DFT results

InGaPSb (space group P3m1, #156) was studied in PBE, where its E_form equals -0.07 eV/atom.
SnGeSeTe (space group R3m) was studied in PBEsol (remark: doubtful: the gap is so narrow that the bands may be inverted), where its electron band mass equals 0.12 m₀.
Ti2CoNiSi2 (space group Pmn21) was studied in PBE, where its unit-cell parameter a equals 3.669 angstrom, its unit-cell parameter b equals 6.150 angstrom, its length of lattice vector c equals 6.974 angstrom, its mass density equals 5.688 g/cm^3, its average nearest-neighbor distance equals 2.391 angstrom and its separation of the closest pair of atoms equals 2.290 angstrom.
Within LDA, Sb_{S} in Mg₄Se₃S (space group Pm3̄m, #221) (substitution level 1/4) (remark: doubtful: it includes the strain energy of another functional's geometry) is found to have a substitutional energy of 3.87 eV.
Within LDA, AlGaPAs (space group Pmc2₁, #26) is found to have an E_form of -0.43 eV/atom.
Experimentally, NiP3 (Im-3) has a = 7.816 Å (X-ray diffraction). Within PBEsol, skutterudite-type NiP₃ is found to have a unit-cell parameter a of 7.739 angstrom.
The (010) facet of InGaAlAs₃ (indium gallium aluminum arsenide) (space group Cm, #8) (4.2 Å thick) was studied in HSE06@PBE, where its EA equals 3.27 eV.
Within PW91, MnNbAs₂ (manganese niobium arsenide) (space group P3̄m1, #164) is found to have a density of states within about 0.2 eV of the Fermi energy of 0.630 states/eV per atom, an average vF of 2.888 10⁵ m/s, a degree of spin polarisation around EF of -19.83 % and a max. atomic spin moment ms of 2.164 μ_B.
Within PW91, AuTl₂ intermetallic (space group I4/mcm, #140) is found to have a density of states within about 0.4 eV of the Fermi energy of 0.431 states/eV per atom.
The (001) facet of GaAl₂ intermetallic (space group Immm, #71) (13.0 Å thick) was studied in PBE, where its calculated band gap Eg equals 0.00 eV.
The (110) facet of VMn intermetallic (space group Pm3̄m, #221) (11.9 Å thick) was studied in PBEsol (remark: doubtful: it includes the strain energy of another functional's geometry), where its surface energy σ equals 3.45 J/m^2.
Within PBE+D3, neutral C_{Si} in SnSi₂C₃ (space group Imm2, #44) (30-atom host supercell, chemical potentials taken from the elemental phases) (remark: doubtful: it includes the strain energy of another functional's geometry) is found to have a formation enthalpy of 3.77 eV.
The (100) facet of MnCoSi (manganese cobalt silicide) (space group Pnma, #62) (11.2 Å thick) was studied in LDA, where its density of states within about 0.2 eV of the Fermi energy equals 0.918 states/eV per atom, its degree of spin polarisation around EF equals -17.28 % and its max. atomic spin moment ms equals 3.232 μ_B.
Within LDA, ZrTiPt₂Te₈ (zirconium titanium platinum telluride) (space group P2/m, #10) is found to have a density of states within about 0.4 eV of the Fermi energy of 0.432 states/eV per atom.
The (11-20) surface of Co2Cu (space group P-3m1) (6.2 Å film) was studied in PBEsol, where its work function φ equals 4.54 eV.
W substituting for Nb in VNbS4 (space group P-6m2) (1 in 4) was studied in rVV10, where its unit-cell parameter a equals 3.280 angstrom, its length of lattice vector c equals 12.14 angstrom, its mean dopant–neighbour distance over the 6 closest atoms equals 2.447 angstrom and its relative change in volume per atom equals -1.042 %.
Co2Ag (space group I4/mmm) was studied in EAM (force field) (remark: without LO-TO splitting), where its top zone-centre optical mode equals 251 cm^-1.
Within MACE-MPA-0 (machine-learned potential), PdCoOSe (space group R3m, #160) (remark: doubtful: it relaxed to a cell whose proportions differ from the given one's by over 8%) is found to have a bulk modulus B of 85 GPa.
Within r2SCAN+D4, neutral V_{Li} in layered α-LiAlO₂ (28-atom host supercell, chemical potentials taken from the elemental phases) (remark: doubtful: it includes the strain energy of another functional's geometry) is found to have a formation enthalpy of 5.48 eV.
Within PBEsol, the (100) surface of Mn2Fe3 (space group C2/m) (10.4 Å film) (remark: doubtful) is found to have a work function φ of 4.57 eV.
Within optB88-vdW, neutral Vac_{Ir} in L10 VIr (space group P4/mmm, #123) (in-plane strain: +0.75% biaxial, plane: (001), cell size: 32 atoms, μ_Ir at the Ir-rich limit) (remark: doubtful: it includes the strain energy of another functional's geometry) is found to have a formation enthalpy of 2.77 eV.
Within PBEsol, a neutral Mg vacancy in MgZnO2 (space group R-3m) (64-atom cell) is found to have a mean outward displacement of first-shell atoms from the defect site of 0.170 angstrom and a maximum host-atom displacement Δr_max of 0.171 angstrom.
Within PBE, Fe_{Si} (site 2 of 2) in HfZrSi₂O₈ (space group I4̄m2, #119) (dopant: Fe, 25%) is found to have a unit-cell parameter a of 6.677 angstrom, a length of lattice vector c of 6.103 angstrom, a mean dopant–neighbour distance over the 4 closest atoms of 1.773 angstrom and a relative change in volume per atom of 2.279 %.
Within PBEsol, P substituting for N in MoN (space group P63/mmc) (1 in 16) is found to have a substitutional energy of 2.03 eV.